With DFT-r2SCAN, we obtain for AuAg3Se2 in No. 155 an εs of 18.6. With DFT-r2SCAN, we obtain for GeTe2F12 in No. 58 an εs of 6.9. With r2SCAN+U and HSE06, we obtain for AgNi2GaF8 in Cmmm an εs of 7.5. With DFT-r2SCAN, we obtain for ordered Ga0.5Al0.5P in No. 115 an εs of 10.5. With r2SCAN+rVV10 and HSE06, we obtain for ReOF4 in No. 15 an εs of 4.1. Calculations on TiMgAg2Se4 in No. 82 with r2SCAN and r2SCAN+rVV10 yield an εs of 10.6. Calculations on Hf2Y2O5Se2 in No. 139 with DFT-r2SCAN yield an εs of 15.5. Calculations on tetragonal YNbO4 in I41/a with DFT-r2SCAN yield an εs of 18.6. With DFT-r2SCAN, we obtain for Mg3ZnO4 in Pmmm an εs of 12.3. With r2SCAN+U and HSE06, we obtain for Fe2ZnF6 in No. 136 an εs of 7.0. With DFT-r2SCAN, we obtain for Hf2Lu2O7 in No. 12 an εs of 9.7. Calculations on C2H3KN8O2 in No. 2 with r2SCAN and r2SCAN+rVV10 yield an εs of 4.8. Calculations on InBa2F7 in No. 14 with DFT-r2SCAN yield an εs of 8.3. Calculations on CsICl2 in No. 166 with r2SCAN and r2SCAN+rVV10 yield an εs of 7.0. Calculations on NaBaSbS3 in P21/c with r2SCAN and r2SCAN+rVV10 yield an εs of 10.4. Calculations on Mn5NiO12 in No. 12 with r2SCAN+U+rVV10 and HSE06 yield an εs of 13.8. Calculations on Bi3SbSe6 in No. 11 with r2SCAN and r2SCAN+rVV10 yield an εs of 56.4. Calculations on IrZnCa2O6 in No. 12 with r2SCAN and HSE06 yield an εs of 27.4. In the lab, BaSiO3 (P212121) shows a static permittivity of 11.1 (polycrystal, 92.4% dense, Hakki-Coleman resonator). With DFT-r2SCAN, we obtain for 9R perovskite BaSiO3 an εs of 23.8. Calculations on DyTlTe2 in No. 166 with r2SCAN and r2SCAN+rVV10 yield an εs of 20.4. With r2SCAN+U and HSE06, we obtain for tavorite FeSO4F in No. 15 an εs of 9.5. With r2SCAN and r2SCAN+rVV10, we obtain for Rb2Ba3Cu2Sb2S10 in C2/m an εs of 12.0. Calculations on RuRb2O4 in No. 62 with r2SCAN and HSE06 (remark: has imaginary modes) yield an εs of 9.5. Calculations on BeZnTe2 in No. 160 with r2SCAN and r2SCAN+rVV10 yield an εs of 9.3.